In the lab, GaAs (F-43m) shows a thermal conductivity of 0.46 W/(cm K), or 46 W/(m K) (high resistivity). With DFT (PBEsol), we obtain for zinc-blende GaAs [F-43m] (temperature: 300) a lattice thermal conductivity κ<sub>l</sub> parallel to c at T = 300 K from Boltzmann transport calculations with the PBEsol functional of 38.04 W/m-K.

Experimentally, BiVO4 (C2/c) has a thermal conductivity of 1.74 W/(m K) (polycrystal, 96% dense, 295 K, laser flash diffusivity with DSC heat capacity). With DFT (PBEsol), we obtain for tetragonal zircon BiVO<sub>4</sub> (temperature: 300, grain: 20) a lattice thermal conductivity κ<sub>l</sub> parallel to c at T = 300 K from Boltzmann transport calculations with the PBEsol functional of 3.00 W/m-K.

Calculations on In<sub>2</sub>TeSe<sub>2</sub> [No. 109] (temperature: 300) with DFT (PBEsol) yield a lattice thermal conductivity κ<sub>l</sub> parallel to c at T = 300 K from Boltzmann transport calculations with the PBEsol functional of 0.52 W/m-K.

With DFT (PBEsol), we obtain for CdBe2Te3 [Cc] (temperature: 300) a lattice thermal conductivity κ<sub>l</sub> parallel to c at T = 300 K from Boltzmann transport calculations with the PBEsol functional of 8.00 W/m-K.

With DFT (PBEsol), we obtain for pyrite-type MgSe2 [Pa-3] (temperature: 300) a lattice thermal conductivity κ<sub>l</sub> parallel to c at T = 300 K from Boltzmann transport calculations with the PBEsol functional of 5.61 W/m-K.

When CdS (P63mc) is measured, the thermal conductivity is 16 W/(m K) (greenockite, along c). Calculations on wurtzite CdS [P63mc] (temperature: 300) with DFT (PBEsol) yield a lattice thermal conductivity κ<sub>l</sub> parallel to c at T = 300 K from Boltzmann transport calculations with the PBEsol functional of 13.40 W/m-K.

With DFT (PBEsol), we obtain for SrMg<sub>2</sub>Bi<sub>2</sub> [No. 164] (temperature: 300) a lattice thermal conductivity κ<sub>l</sub> parallel to c at T = 300 K from Boltzmann transport calculations with the PBEsol functional of 4.39 W/m-K.

Calculations on ordered Mg<sub>0.5</sub>Zn<sub>0.5</sub>S [No. 115] (temperature: 300) with DFT (PBEsol) yield a lattice thermal conductivity κ<sub>l</sub> parallel to c at T = 300 K from Boltzmann transport calculations with the PBEsol functional of 14.95 W/m-K.

In experiments on CuGaTe2 (I-42d), the thermal conductivity is 0.064 W/(cm K) (chalcopyrite). With DFT (PBEsol), we obtain for chalcopyrite CuGaTe<sub>2</sub> (temperature: 300) a lattice thermal conductivity κ<sub>l</sub> parallel to c at T = 300 K from Boltzmann transport calculations with the PBEsol functional of 12.79 W/m-K.

Calculations on Cu2Ga2Te3S [C2] (temperature: 300) with DFT (PBEsol) yield a lattice thermal conductivity κ<sub>l</sub> parallel to c at T = 300 K from Boltzmann transport calculations with the PBEsol functional of 8.11 W/m-K.

With DFT (PBEsol), we obtain for Be4Te3Se [P-4m2] (temperature: 300, grain: 20) a lattice thermal conductivity κ<sub>l</sub> parallel to c at T = 300 K from Boltzmann transport calculations with the PBEsol functional of 35.45 W/m-K.

Measurements on TlGaTe2 (I4/mcm) find a thermal conductivity of 0.5 W/(m K) (TlSe type). With DFT (PBEsol), we obtain for TlGaTe<sub>2</sub> [No. 140] (temperature: 300) a lattice thermal conductivity κ<sub>l</sub> parallel to c at T = 300 K from Boltzmann transport calculations with the PBEsol functional of 1.04 W/m-K.

Calculations on Y<sub>2</sub>O<sub>2</sub>Te [No. 15] (temperature: 300) with DFT (PBEsol) yield a lattice thermal conductivity κ<sub>l</sub> parallel to c at T = 300 K from Boltzmann transport calculations with the PBEsol functional of 5.57 W/m-K.

Calculations on Ca3GeN3 [R-3] (temperature: 300) with DFT (PBEsol) yield a lattice thermal conductivity κ<sub>l</sub> parallel to c at T = 300 K from Boltzmann transport calculations with the PBEsol functional of 5.81 W/m-K.

When CeO2 (Fm-3m) is measured, the thermal conductivity is 11.5 W/(m K) (ceramic, 311 K, bulk density 6.20 g/cm3, not fully dense). Calculations on cubic CeO<sub>2</sub> (temperature: 300) with DFT (PBEsol) yield a lattice thermal conductivity κ<sub>l</sub> parallel to c at T = 300 K from Boltzmann transport calculations with the PBEsol functional of 15.25 W/m-K.

In the lab, LaAlO3 (R-3c) shows a thermal conductivity of 0.32 W/(cm K) (single crystal, substrate at superconducting YBCO bolometer operating temperature). Calculations on rhombohedral perovskite LaAlO<sub>3</sub> (temperature: 300) with DFT (PBEsol) yield a lattice thermal conductivity κ<sub>l</sub> parallel to c at T = 300 K from Boltzmann transport calculations with the PBEsol functional of 9.07 W/m-K.

Calculations on MgO<sub>2</sub> [No. 205] (temperature: 300) with DFT (PBEsol) yield a lattice thermal conductivity κ<sub>l</sub> parallel to c at T = 300 K from Boltzmann transport calculations with the PBEsol functional of 35.27 W/m-K.

Calculations on NdBiO<sub>3</sub> [No. 161] (temperature: 300) with DFT (PBEsol) yield a lattice thermal conductivity κ<sub>l</sub> parallel to c at T = 300 K from Boltzmann transport calculations with the PBEsol functional of 2.61 W/m-K.

With DFT (PBEsol), we obtain for Sr<sub>2</sub>Ca<sub>2</sub>Sb<sub>2</sub>O [No. 139] (temperature: 300) a lattice thermal conductivity κ<sub>l</sub> parallel to c at T = 300 K from Boltzmann transport calculations with the PBEsol functional of 1.55 W/m-K.

In experiments on MgAl2O4 (Fd-3m), the thermal conductivity is 15 W/(m K) (ceramic). Calculations on MgAl2O4 spinel [Fd-3m] (temperature: 300) with DFT (PBEsol) yield a lattice thermal conductivity κ<sub>l</sub> parallel to c at T = 300 K from Boltzmann transport calculations with the PBEsol functional of 33.25 W/m-K.

Calculations on CuGaSnSe<sub>4</sub> [No. 82] (temperature: 300) with DFT (PBEsol) yield a lattice thermal conductivity κ<sub>l</sub> parallel to c at T = 300 K from Boltzmann transport calculations with the PBEsol functional of 4.42 W/m-K.

With DFT (PBEsol), we obtain for ZnInPSe [No. 160] (temperature: 300) a lattice thermal conductivity κ<sub>l</sub> parallel to c at T = 300 K from Boltzmann transport calculations with the PBEsol functional of 13.45 W/m-K.